optB88-vdW gives a (11-20) slab of LaRu₃SiSb (P-6m2) (d_slab = 11.5 Å) a DOS near E_F (about ±0.2 eV) of 0.833 states/eV per atom.
r2SCAN+D3(BJ) predicts that a (11-20) slab of CuPt-ordered In₂AsSb (d_slab = 8.9 Å) (remark: doubtful: it includes the strain energy of another functional's geometry) has a surface energy σ of 0.56 J m⁻².
DFT-PBEsol gives a (100) slab of Y₃Au₂ (P4/mbm) (d_slab = 4.0 Å) a workfunction of 3.26 eV.
DFT-PBEsol predicts that β′-AgZn (Pm-3m) has a volume of 15.1 Å^3/atom. Experiment gives AgZn (Pm-3m) a volume of 15.72 Å³/atom (diffraction).
PET-OMat-S (machine-learned potential) predicts that a (110) slab of CsCl-type TaW (d_slab = 11.5 Å) has a surface energy σ of 2.79 J m⁻².
DFT-PBEsol predicts that cubic perovskite calcium titanium oxide has a mean high-frequency relative permittivity of 6.319. As measured, CaTiO3 (Pnma) has an electronic permittivity of 5.7 (single crystal, infrared reflectivity fit).
r2SCAN+rVV10 predicts that Ga_Si in Y₂AlSi₂ (Immm) (Ga doping level: 6.25%) has a DOS near E_F (about ±0.4 eV) of 0.421 states/eV per atom.
LDA (VWN) gives the (110) surface of CsCl-type MgPd (Pm-3m) (11.3 Å film) (remark: doubtful: it includes the strain energy of another functional's geometry) a surface energy σ of 1.35 J m⁻².